Calculated properties

With LDA, we obtain for ordered PbSe<sub>0.8</sub>Te<sub>0.2</sub> [I4/mmm, no. 139] a volume of 28 Å³ per atom.

With GGA-PBEsol, we obtain for GaB<sub>2</sub>NSb<sub>2</sub> [P3m1, no. 156] a volume of 16 Å³ per atom.

With rigid-ion Morse (force field), we obtain for CaSiO3 [Imma] (remark: doubtful) a volume of 10 Å³ per atom. Experimentally, CaSiO3 (P-1) has a volume of 13.23 Å³/atom (diffraction).

With PET-OMat-S (machine-learned potential), we obtain for strontium magnesium oxide (Sr<sub>2</sub>Mg<sub>3</sub>O<sub>5</sub>) [Immm, no. 71] a volume of 13 Å³ per atom.

Calculations on gold zirconium sulfide (Au<sub>4</sub>ZrS<sub>4</sub>) [I-42m, no. 121] with LDA yield a volume of 21 Å³ per atom.

With LDA, we obtain for TiIrGa5 [P4/mmm] a volume of 16 Å³ per atom.

Calculations on PNbO<sub>4</sub> [I4<sub>1</sub>/a, no. 88] with SevenNet-0 (machine-learned potential) yield a volume of 10 Å³ per atom.

With r²SCAN, we obtain for Be<sub>3</sub>SnS<sub>2</sub>Te<sub>2</sub> [P3m1, no. 156] (P = 6 GPa) a volume of 19 Å³ per atom.